Computed values

We ran GGA-PBEsol on cubic CsSnBr3 (Pm-3m) and found that its volume is 39 Å³ per atom.

When Ti2WN3 (I4/mmm, tetragonal) is calculated with LAK, the volume is 10 Å³ per atom.

When Ba2YTaO6 (Fm-3m) (+2% uniaxial strain along [110]) is calculated with GGA-PBE, the volume is 16 Å³ per atom.

When Y3Sc2InN6 (P2/m, monoclinic) (-1.5% [100] uniaxial strain) is calculated with GGA-PBEsol, the volume is 13 Å³ per atom.

When Hf2ZrTi2N5 (Imm2) (+1.6% biaxial strain in the (100) plane) is calculated with MACE-MPA-0 (machine-learned potential), the volume is 11 Å³ per atom.

We ran PET-OMat-S (machine-learned potential) on Si3C (R3m) and found that its volume is 15 Å³ per atom.

We ran PET-OMAD-S+D3(BJ) (machine-learned potential) on Ga2SeS (P-6m2) and found that its volume is 22 Å³ per atom.

When ZrTaTi6Si8 (Pmm2, orthorhombic) (at a pressure of 4 GPa) is calculated with GGA-PBEsol, the volume is 14 Å³ per atom.

Experimentally, FePt3 (Pm-3m) has a volume of 14.42 Å³/atom (diffraction). When isoferroplatinum (FePt3) is calculated with PET-OMat-S (machine-learned potential) (remark: not the ground state), the volume is 15 Å³ per atom.

When NbVO5 (Cm, monoclinic) (ε_biax = +1.5% in the (001) plane) is calculated with GGA-PBE, the volume is 14 Å³ per atom.

We ran PET-OMat-S (machine-learned potential) on MnFe2CoNi8 (Pmm2, orthorhombic) (+1.2% [010] uniaxial strain) and found that its volume is 11 Å³ per atom.

We ran PET-MAD-S 1.6+D3(BJ) (machine-learned potential) on In4Te2SeS (P3m1, trigonal) and found that its volume is 31 Å³ per atom.

We ran SevenNet-0 (machine-learned potential) on La2ScAlO6 (P4/mmm) and found that its volume is 12 Å³ per atom.

We ran GGA-PBEsol on Ge2HfN4 (Pm, monoclinic) and found that its volume is 14 Å³ per atom.

In the lab, unstrained InGaO3 (P63/mmc) shows a volume of 11.42 Å³/atom (diffraction). When hexagonal InGaO3 (P63/mmc) (+1% biaxial strain in the (0001) plane) is calculated with GGA-PBEsol, the volume is 12 Å³ per atom.

When CrMoO6 (P4mm, tetragonal) is calculated with PET-OMAD-S (machine-learned potential), the volume is 14 Å³ per atom.

In the lab, In (I4/mmm) shows a volume of 26.14 Å³/atom (diffraction). We ran r²SCAN on fcc In and found that its volume is 26 Å³ per atom.

We ran rev-vdW-DF2 on VPtS2Se2 (P3m1, trigonal) and found that its volume is 19 Å³ per atom.

When LiAuTe (Fddd, orthorhombic) is calculated with MACE-MPA-0 (machine-learned potential), the volume is 27 Å³ per atom.

When Cu3PO4F3 (R3, rhombohedral) is calculated with MACE-MPA-0 (machine-learned potential), the volume is 15 Å³ per atom.

When LiNbS3 (R3c, rhombohedral) is calculated with GGA-PBE, the volume is 20 Å³ per atom.

We ran PET-OMat-S (machine-learned potential) on B4 MgSe and found that its volume is 27 Å³ per atom.

When NbMoN2 (P-6m2, hexagonal) (at a pressure of 5 GPa) is calculated with GGA-PBEsol, the volume is 10 Å³ per atom.

We ran GGA-PBEsol on CoRuNi2Ge4 (Pm, monoclinic) (-1.2% [010] uniaxial strain) and found that its volume is 13 Å³ per atom.

When YIn2GaO6 (P-6m2, hexagonal) is calculated with GGA-PBE, the volume is 14 Å³ per atom.

We ran GGA-PBE on ordered PbTe0.75S0.25 (Cmmm, orthorhombic) and found that its volume is 31 Å³ per atom.

We ran EAM (force field) on Ni5Au3 (I4/mmm, tetragonal) (ε_biax = -1% in the (110) plane) and found that its volume is 13 Å³ per atom.

We ran GGA-PBEsol on CsAuBr2Cl (Cm, monoclinic) (ε_biax = +2% in the (100) plane) and found that its volume is 33 Å³ per atom.

When Cs2NiO2 (I4/mmm, tetragonal) (ε_biax = -1.6% in the (001) plane) is calculated with GGA-PBEsol, the volume is 25 Å³ per atom.

When Pb3CdSn2S6 (Cmmm, orthorhombic) is calculated with GGA-PBEsol, the volume is 24 Å³ per atom.

When ordered Ga0.5Al0.5As (P3m1, trigonal) is calculated with GFN1-xTB (tight binding), the volume is 23 Å³ per atom.

When SrTaNb2O6 (Amm2, orthorhombic) (ε_biax = -2% in the (100) plane) is calculated with LDA, the volume is 12 Å³ per atom.